compound & symmetry & system & method & result & experimental value \\
\hline
ordered Mg$_{0.5}$Cd$_{0.25}$Zn$_{0.25}$O & C2/m, no. 12 & - & DFT (PBEsol) & crystallographic density D$_x$ 5.787 g/cc; nearest-neighbor distance averaged over all atoms 2.107 Å; a 5.349 Å; unit-cell parameter b 9.260 Å; length of lattice vector c 10.24 Å; angle β between the conventional lattice vectors a and c 99.74 ° & - \\
ScSbSeTe2 & R3m & - & DFT-LDA & volume per atom 27.6 Å³/atom & - \\
Pb$_2$SbNbO$_6$ & Amm2, no. 38 & biaxially strained by +2% in the (010) plane & PBE0@PBE & theoretical band gap 3.56 eV & - \\
MgZnO2 & Cm & - & LDA (VWN) & theoretical minimum direct band gap 1.916 eV & MgZnO2 (alloy, P63mc): band gap 4.5 eV (film) \\
spinel sodium molybdate & - & (001)-plane biaxial strain: +2%, cell clamped out of plane & r2SCAN meta-GGA & softest optical mode frequency at q = 0 (negative if unstable) 109.4 cm-1; average ε$_∞$ 2.758; long-wavelength refractive index n$_∞$ averaged over polarisation directions 1.661; birefringence n$_∥$ − n$_⊥$ relative to the optic axis -0.007 & unstrained Na2MoO4 (Fd-3m): refractive index 1.714 (powder, at 589 nm, grain immersion) \\
HfSi$_5$C$_6$ & P3m1, no. 156 & - & GFN1-xTB (tight binding) & volume per atom 12.1 Å³/atom & - \\
Mg2Zn3Te5 & R3m & - & MACE-MPA-0 (machine-learned potential) & volume per atom 31.7 Å³/atom & - \\
ordered Si$_{0.5}$Ge$_{0.5}$ & P6$_3$/mmc, no. 194 & - & DFT (PBE) & avg. Fermi velocity v$_F$ 11.78 10⁵ m/s; total energy with respect to the Pm structure 320.2 meV per atom & - \\